First-principles data

quartz (silicon(IV) oxide) (P3121), (0001) biaxial strain, ε = -3% | hybrid DFT (HSE06) | theoretical energy band gap: 7.85 eV [expt.: unstrained SiO2 (α-quartz, P3121): band gap = 8.9 eV]
ScCu2InO4 (P-3m1), +3% biaxial strain in the (0001) plane, other dimensions held | hybrid DFT (HSE06) | theoretical energy band gap: 1.89 eV
spinel CdGa2O4 (Fd-3m), -2% uniaxial strain along [110] | HSE06@PBE | theoretical energy band gap: 3.00 eV [expt.: unstrained CdGa2O4 (Fd-3m): band gap = 3.5 eV (powder, diffuse reflectance)]
PdRu3Ge2Si2 (Pm), lattice parameters set to PdNi3Ge2Si2 values | DFT (r2SCAN) | theoretical energy band gap: 0.00 eV
Ag3Cu2Cl5 (C2/m), (010) biaxial strain, ε∥ = -3%, ε⊥ = 0 | PBE+U | theoretical energy band gap: 1.15 eV
Bi2O2ICl (Pmn21) | DFT (r2SCAN) | theoretical energy band gap: 2.41 eV [expt.: Bi2O2ICl (alloy, P4/nmm): band gap = 1.86 eV (optical absorption edge)]
Pb2SeTe (R-3m) | PBEsol0 | theoretical energy band gap: 1.19 eV [expt.: PbSe0.5Te0.5 (alloy, Fm-3m): band gap = 0.3 eV (300 K, optical gap)]
tin(II) oxide (SnO), two-dimensional crystal | DFT-PBEsol | theoretical energy band gap: 2.99 eV
tin(IV) oxide (SnO2) (P6222) | hybrid DFT (HSE06) | theoretical energy band gap: 3.70 eV [expt.: SnO2 (P42/mnm): band gap = 3.5 eV (approximate)]
CdZnO2 (R3m) | DFT (r2SCAN) | theoretical energy band gap: 0.38 eV
SnSiO4 (P2), (100) biaxial strain, ε = +2.4% | vdW-DF-cx | theoretical energy band gap: 2.10 eV
Nb6PtAu (Pm-3), (001) biaxial strain, ε∥ = -2.4%, ε⊥ = 0 | DFT-PBE | theoretical energy band gap: 0.00 eV